DFT results

formula & symmetry & theory & remark & result & measured \\
\hline
tetragonal CeC2 & I4/mmm & OFR2 & - & mean atomic volume 14.6 Å3/atom & volume 16.21 Å³/atom (diffraction) \\
Cs-I & - & PBE+D3 & - & net spin moment 0.00 μB per atom & - \\
HoIr & Pm-3m & LDA & 4f moments left out & net spin moment 0.00 μB per atom & - \\
trirutile Ta$_2$ZnO$_6$ & - & LDA & - & cell length a 4.695 Å; c lattice constant 9.083 Å & - \\
defect chalcopyrite Ga$_2$HgS$_4$ & - & PBE0 & - & heat of formation -0.68 eV per atom & - \\
triclinic MnCu$_6$La$_4$S$_{10}$ & #2 & SCAN & - & mean atomic volume 19.3 Å3/atom & volume 19.36 Å³/atom (diffraction) \\
zinc-blende InAs & #216 & B3LYP & - & elastic constant C$_{33}$ 74.9 GPa; elastic constant C$_{44}$ 37.4 GPa; elastic constant C$_{66}$ 37.4 GPa & C44 39.5 GPa (293 K) \\
hexagonal CrH & #194 & PBE0 & - & mean atomic volume 8.8 Å3/atom & - \\